1. lithium niobite (LiNbO2), +1.6% isotropic strain within the (11-20) plane: PBEsol calculated E_gap 1.51 eV
2. ZrPdSi (P-62m): MACE-MPA-0 (machine-learned potential) Hill shear modulus 78.08 GPa, VRH Young's modulus 200.0 GPa, elastic stiffness c11 223.9 GPa, elastic stiffness c12 95.41 GPa, elastic stiffness c13 124.8 GPa, elastic stiffness c33 237.4 GPa
3. RuNiCu4 (P4/mmm): HSE06 mean atomic volume 11.9 A^3/atom
4. Sc2NbGaC (P4/mmm): LDA mean atomic volume 16.0 A^3/atom
5. CaBi2O4 (R-3m): vdW-DF3-opt2 average electron effective mass 1.64 mₑ
6. TiMnCoSn (F-43m), +1.5% biaxial strain in the (001) plane: HISS mean atomic volume 13.6 A^3/atom
7. PtNi2Ga3 (P4/mmm): r2SCAN D_calc 11.20 g cm⁻³, mean nearest-neighbour distance 2.530 angstrom, lattice parameter a 2.925 angstrom, unit-cell parameter c 9.038 angstrom, d_avg (Ga site to first-shell neighbours) 2.696 angstrom
8. TiSi5Mo2Ru4 (I4/mmm): SevenNet-0 (machine-learned potential) mean atomic volume 13.3 A^3/atom
9. BAl3P3As (Pmm2): mBJ hole conductivity effective mass (directional harmonic mean) 0.389 mₑ
10. Cu2VS4 (P-42m), +2.4% biaxial strain in the (001) plane: optB88-vdW calculated E_gap 0.00 eV
11. Pt4Pd3Si (I4/mmm): r2SCAN (remark: without LO-TO splitting) highest Γ-point phonon frequency 250 cm-1
12. BiBr3 (C2/m), +0.5% biaxial strain in the (001) plane: rVV10 strain energy 0.151 meV/atom, mean in-plane normal stress in the tension-positive convention 0.135 GPa
13. Ba2LaBiO6 (C2/m), -4.5% [010] uniaxial strain, lateral dimensions fixed: HSE12 (remark: without LO-TO splitting) highest Γ-point phonon frequency 728 cm-1
14. Sr2CuPdAl6 (Amm2): PET-MAD-S 1.6 (machine-learned potential) mean atomic volume 20.6 A^3/atom
15. Y2ZrO5 (Cmcm): r2SCAN mean atomic volume 14.1 A^3/atom
16. SrCaO4 (C2): PBEsol S-wave velocity of the polycrystalline material 3.188 km s⁻¹, θD^el 444.3 K
17. RbAgI2O6 (Pm): r2SCAN average electron effective mass 0.48 mₑ
18. W3Pd (Pm-3n): rSCAN mean atomic volume 15.6 A^3/atom
19. HfRhPtGa (I-4m2): PBEsol mean atomic volume 15.5 A^3/atom
20. HfSnGe2O8 (Cm): HSE03 bulk modulus B0 191 GPa
21. OsOCl2 (Immm): HSE06+D3(BJ) lowest zone-center optical phonon frequency (negative if imaginary) 148.4 cm-1
22. chalcopyrite ZnGeSb2: HSE06 calculated E_gap 0.49 eV
23. MnGe (P6/mmm): PBEsol average DOS within approximately ±0.2 eV of the Fermi level 0.685 states/eV per atom, spin polarisation near the Fermi level 25.72 %, maximum spin magnetic moment on a single atom 1.894 μB; vs expt.: MnGe (B20 cubic, P213): ordered moment 1.83 μB (for Mn, 10 K, neutron powder diffraction)
24. CaAu2 (Imma): r2SCAN mean atomic volume 22.4 A^3/atom; vs expt.: volume 21.88 Å³/atom (diffraction)